DFT (PBEsol) predicts that the Co-Mn-Sn compound Co₂MnSn (Fm3̄m, #225) has an energy of formation of -0.08 eV/atom. Experimentally, it has a formation enthalpy of -62.41 kJ/mol, or -0.1617 eV/atom (powder, 298 K, high-temperature direct synthesis calorimetry).
MS2 predicts that Na₂Be₄(B₂O₅)(BO₃)₂ (P1, #1) has an energy of formation of -2.56 eV/atom.
revPBE+D3 gives Na₂Ga₂GeS₆ (Fdd2, #43) an energy of formation of -0.88 eV/atom.
revPBE+D3 predicts that PrPt (Pnma) has an energy of formation of -0.98 eV/atom. Experiment gives PrPt (Cmcm) a formation enthalpy of -206.9 kJ/mol, or -1.072 eV/atom (298 K, high temperature calorimetry).
MS2 predicts that LaSbS₂Br₂ (P2₁/c, #14) has an energy of formation of -1.41 eV/atom.
optB88-vdW gives 3R-silver indium oxide an energy of formation of -1.21 eV/atom.
hybrid DFT (HSE06) gives halite (table salt) an energy of formation of -1.93 eV/atom. In experiments on NaCl (Fm-3m), the formation enthalpy is -411 kJ/mol (halite, 298.15 K).
r2SCAN+rVV10 predicts that Hf3Si2 (P4/mbm) has an energy of formation of -0.86 eV/atom.